| compound | symmetry | case | method | remark | result | experimental value |
|---|---|---|---|---|---|---|
| Ge2C | I4_1/amd | neutral native Ge interstitial, 30 atoms/cell | vdW-DF-cx | - | DOS within ~0.4 eV of EF 0.144 states/eV per atom | - |
| MgRuO3 | P6_322 | - | r2SCAN | - | formation energy per atom -1.7 eV/atom | - |
| Ir3Rh | Pm-3m | (111) surface, 8.8 Å slab | r2SCAN+SOC | doubtful | DOS within ~0.2 eV of EF 1.046 states/eV per atom | - |
| TiCu4 | I4/m | - | PET-OMAD-S (machine-learned potential) | - | V/N 12 Å³/atom | - |
| Li2PtH6 | Fm-3m | (111) surface, 15.3 Å slab | WC | doubtful: it includes the strain energy of another functional's geometry | surface energy γ 0.2 J/m^2 | - |
| Zr3Pd12In | P4/mmm | Cd substitutional on Pd (site 3 of 5), on 1 of 24 sublattice sites | r2SCAN | - | a 4.038 Å; unit-cell parameter c 15.83 Å; mean distance between the dopant and its 12 nearest neighbours 2.830 Å; ΔV/V (per-atom volumes) 0.989 % | - |
| NaSrBi | P-62m | - | PBEsol | - | V/N 33 Å³/atom | - |
| ZrTiSn | P31m | neutral Ti-site vacancy, 27-atom supercell, referenced to the pure elements | PBEsol | - | formation energy E_f 1.9 eV | - |
| Mg2Cu3Zn | P6_3/mmc | neutral Zn-on-Mg antisite, 36 atoms/cell | r2SCAN | - | average displacement of first-nearest-neighbor atoms away from the defect site -0.023 Å; maximum displacement of a host atom from its unrelaxed position 0.087 Å | - |
| CdZn4O5 | Imm2 | As substituting for O (next to 2 Cd and 2 Zn), 1 in 15 | optB88-vdW | - | net spin magnetization integrated over the cell 0.996 μ_B; maximum local spin moment 0.483 μ_B | - |
| In6TeSe2S12 | I4/m | - | PET-OMat-S (machine-learned potential) | - | formation energy referenced to the I4/m phases of In2TeS4 and In2SeS4 2.855 meV per atom | - |
| AuCoS2 | R-3m | Ni substituting for Co, 1 in 7 | vdW-DF | - | computed energy gap between occupied and unoccupied states 0.000 eV | - |
| CdGaSbSe | R3m | (11-20) surface, 10.8 Å slab | HISS+SOC | - | conduction band minimum below the vacuum level 3.7 eV | - |
| SrCu7O12 | Im-3 | Zn substitutional on Cu (4-fold site), on 1 of 14 sublattice sites | PBEsol | - | DOS within ~0.4 eV of EF 0.568 states/eV per atom | - |
| Ir4Co2Ru3 | Immm | - | r2SCAN | doubtful: it includes the strain energy of another functional's geometry | formation energy referenced to the I4/mmm phases of Ir4Co5 and Ir4Ru5 83.63 meV per atom | - |
| Zr4CuC2N | R-3m | (11-20) surface, 6.6 Å slab | PBEsol | - | DOS within ~0.2 eV of EF 0.503 states/eV per atom | - |
| CdHg2Zn2Te5 | I-4m2 | (100) surface, 6.7 Å slab | HSE06 | - | ⟨dNN⟩ 2.702 Å; vertical distance between the film's topmost and bottommost nuclei 4.995 Å; minimum nearest-neighbour distance 2.618 Å | - |
| LiMnO4 | Cmcm | Cr substituting for Mn, 25% Cr | DD-PBE0 | - | computed widest band gap in the vicinity of the Fermi level 3.342 eV; computed energy gap between occupied and unoccupied states 3.342 eV; net spin magnetization integrated over the cell 1 μ_B; maximum local spin moment 0.570 μ_B | - |
| Cs3RbBr4 | I4/mmm | neutral native Rb interstitial, 32-atom supercell, referenced to the pure elements | PBEsol | - | formation energy E_f 1.6 eV | - |
| Hf2VS4Se2 | C2/m | - | optB86b-vdW | doubtful: it includes the strain energy of another functional's geometry | formation energy per atom -1.3 eV/atom | - |
| Cd2HgS3 | P6_3mc | neutral S-on-Hg antisite, 36-atom supercell, referenced to the pure elements | PBEsol | - | formation energy E_f 1.9 eV | - |
| MgY5Sc4 | P4/mmm | - | PBEsol | - | DOS within ~0.2 eV of EF 1.631 states/eV per atom | - |
| LiSn2Cl5 | P1 | - | PBEsol | doubtful | orientationally averaged effective hole mass (harmonic average) 1.022 m_0 | - |
| InSnGaTe3 | Fmm2 | - | BEEF-vdW | - | DOS within ~0.4 eV of EF 0.481 states/eV per atom | - |
| CuInS2 | Pnma | - | PBEsol | doubtful: the gap is so narrow that the bands may be inverted | effective mass of electrons 0.06 m_0 | CuInS2 (I-42d): electron mass = 0.16 m_e |
| TiCo2P2 | P-3m1 | - | r2SCAN | - | V/N 13 Å³/atom | - |
| Cu2GeSSe2 | Cmc21 | (100) surface, 11.5 Å film | vdW-DF2 | - | computed smallest direct gap 0.439 eV | - |
| Zr5InPb3 | P6_3/mcm | Sc substitutional on Zr (7-fold site), on 1 of 20 sublattice sites | LDA | - | DOS within ~0.4 eV of EF 0.743 states/eV per atom | - |
| γ-TeO2 | P212121 | Ti substituting for Te, 1 in 8 | r2SCAN | doubtful | ΔE_sub -5.7 eV | - |
| B2 RuAl | Pm-3m | Be substituting for Ru, 1 in 16 | MS-PBEl | - | DOS within ~0.4 eV of EF 0.644 states/eV per atom | - |
| InAl3P3Sb | R3m | (11-20) surface, 10.1 Å slab | HSE06 | - | surface energy γ 0.7 J/m^2 | - |
| Sc2Rh6B | Fm-3m | (111) surface, 4.6 Å slab | r2SCAN+SOC | - | DOS within ~0.2 eV of EF 1.024 states/eV per atom | - |